{"formula": "Co₂PCl", "sg": "R3m", "xc": "rev-vdW-DF2", "V/N [Å^3/atom]": 17}
{"formula": "FeCo3", "sg": "Pmm2", "xc": "rev-vdW-DF2", "V/N [Å^3/atom]": 11}
{"formula": "TaSnTe₄", "sg": "P6̄m2", "xc": "rev-vdW-DF2", "V/N [Å^3/atom]": 29}
{"formula": "HfZr3N4", "sg": "P-3m1", "case": "at 4 GPa", "xc": "MACE-MPA-0 (machine-learned potential)", "V/N [Å^3/atom]": 12}
{"formula": "RuIr", "sg": "P6̄m2", "case": "-3.6% biaxial strain in the (0001) plane", "xc": "CHGNet 0.3.0 (machine-learned potential)", "V/N [Å^3/atom]": 14}
{"formula": "HfMoN2", "sg": "P3m1", "xc": "PET-OMat-S (machine-learned potential)", "V/N [Å^3/atom]": 11}
{"formula": "ZnGeN2", "sg": "P21/c", "case": "+2% uniaxial strain along [100]", "xc": "PET-MAD-S 1.6 (machine-learned potential)", "V/N [Å^3/atom]": 12, "expt.": "unstrained ZnGeN2 (Pna21): volume 11.40 Å³/atom (diffraction)"}
{"formula": "W₄Mo₃N₇", "sg": "P6̄m2", "case": "-1.2% biaxial strain in the (11-20) plane", "xc": "GGA-PBEsol", "V/N [Å^3/atom]": 10}
{"formula": "AgCu₅Sn₂", "sg": "Pmm2", "case": "-0.8% biaxial strain in the (001) plane", "xc": "GGA-PBEsol", "V/N [Å^3/atom]": 15}
{"formula": "PtAgNiAl", "sg": "Pmmm", "xc": "LDA", "V/N [Å^3/atom]": 13}
{"formula": "K", "sg": "Im-3m", "case": "at 3 GPa", "xc": "GGA-PBE", "V/N [Å^3/atom]": 50, "expt.": "K (Im-3m) at ambient pressure: volume 71.77 Å³/atom (66 K, diffraction)"}
{"formula": "SrHgAsBr", "sg": "Pmm2", "xc": "PET-MAD-S 1.6 (machine-learned potential)", "V/N [Å^3/atom]": 31}